Crystal & Symmetry & System & Method & Remark & V/N [Å³ per atom] & measured \\
\hline
Hf4SnGeSi2O16 & P-4m2, no. 115 & (001) in-plane biaxial strain of +1.5% & PBE & - & 12 & - \\
PtAuSnGe7 & P1 & - & PBEsol & - & 19 & - \\
CsInTe3 & P21/c & - & PET-OMat-S+D3(BJ) (machine-learned potential) & - & 41 & - \\
simple cubic tin & - & under 4 GPa pressure & GFN1-xTB (tight binding) & - & 23 & Sn (I41/amd) at ambient pressure: volume = 27.06 Å³/atom (298 K, diffraction) \\
calcite-type cobalt carbonate & - & - & r2SCAN & - & 9 & volume = 9.39 Å³/atom (diffraction) \\
trirutile Cr2TeO6 & - & (001) in-plane biaxial strain of +1.5% & PBE & not the ground state & 11 & unstrained Cr2TeO6 (P42/mnm): volume = 10.35 Å³/atom (diffraction) \\
CoPt2Si6 & Immm & at 2.5 GPa & SevenNet-0 (machine-learned potential) & - & 15 & - \\
alpha-tin monoxide & - & - & rev-vdW-DF2 & - & 18 & volume = 17.48 Å³/atom (diffraction) \\
ZrNb2MoN4 & Cm, no. 8 & (100) in-plane biaxial strain of +2% & r2SCAN & - & 11 & - \\
BaPbSn2O6 & P4/mmm, no. 123 & - & PBEsol & - & 14 & - \\
NbSiC2 & P3m1, no. 156 & - & PBE & - & 12 & - \\
Co4GeSi3 & R3, no. 146 & +1% uniaxial deformation along [11-20] & SevenNet-0 (machine-learned potential) & - & 11 & - \\
Hf2ZrTiO8 & I-4, no. 82 & (100) in-plane biaxial strain of +2.4% & PBEsol & - & 11 & - \\
Sn2AsI & R-3m, no. 166 & under 1.5 GPa pressure & PET-OMat-S (machine-learned potential) & - & 30 & - \\
Bi2PbSnO6 & R-3, no. 148 & - & rSCAN & - & 16 & - \\
PbCdSSe & Pmm2, no. 25 & - & r2SCAN & - & 32 & - \\
MgCu7S6Se2 & P3m1, no. 156 & - & r2SCAN & - & 19 & - \\
Cu3Au-type Pt3Zn & - & - & LDA & - & 14 & volume = 14.75 Å³/atom (diffraction) \\
Sc4Al3N7 & R-3m, no. 166 & R-3m ordering, 14% unlike pairs & r2SCAN & - & 10 & - \\
HfNb2N3 & I4/mmm, no. 139 & (110) in-plane biaxial strain of +0.5% & r2SCAN & - & 11 & - \\
In3Sr & P63/mmc, no. 194 & - & PBEsol & - & 27 & - \\
YInGa2Al2Sb6 & Cm, no. 8 & - & LDA & - & 31 & - \\
Mg2ZnO3 & P-3m1, no. 164 & (0001) in-plane biaxial strain of -1.2% & LDA & - & 9 & - \\
Ru2Ni & P-3m1, no. 164 & - & PET-OMat-S (machine-learned potential) & - & 13 & - \\
PbHgSSe & Pmm2, no. 25 & - & PET-OMat-S (machine-learned potential) & - & 29 & - \\
In5AlSbPAs4 & Pm, no. 6 & - & PBEsol & - & 28 & - \\
Sn2GeSi7 & R3m & - & rev-vdW-DF2 & - & 24 & - \\
MgZnO2 & P4/mmm, no. 123 & +2% uniaxial deformation along [100] & PET-OMAD-S (machine-learned potential) & - & 10 & - \\
zirconium silicate (ZrSiO4) & C2, no. 5 & - & rigid-ion Morse (force field) & - & 24 & ZrSiO4 (I41/amd): volume = 10.88 Å³/atom (diffraction) \\
Ba2CaWO6 & Fm-3m & - & PBEsol & - & 15 & Ba2CaWO6 (I4/m): volume = 14.81 Å³/atom (diffraction) \\
Pt2Ni3Ge2Si3 & P3m1, no. 156 & under 6 GPa pressure & PET-OMat-S (machine-learned potential) & - & 15 & - \\
Sr3Zr2O7 & I4/mmm, no. 139 & - & PBEsol & - & 15 & - \\